Calculated properties

crystal & symmetry & case & method & remark & result & measured \\
\hline
Mo2S2SeTe & P3m1 & neutral Mo vacancy (next to 3 S and 3 Se), 24-atom cell, from the pure elements & PBE+D3(BJ) & - & formation energy 5.7 eV & - \\
(11-20)-oriented LaLuO$_{3}$ surface & No. 156 & 7.5 Å film & PBE+D3 & doubtful: it includes the strain energy of another functional's geometry & surface energy 1.3 J/m2 & - \\
InTe & No. 187 & - & HSE06@PBE & - & theoretical widest gap near the Fermi level 0.711 eV; theoretical gap between filled and empty levels 0.711 eV & InTe (I4/mcm): band gap = 0.22 eV (polycrystal, optical absorption) \\
Pt$_{3}$PdBi$_{7}$Sb & No. 146 & - & PBE & - & density of states within about 0.4 eV of the Fermi level 0.416 states/eV per atom; energy of mixing from Pt3PdBi8 and Pt3PdSb8 in the R-3 structure 2.883 meV/atom & - \\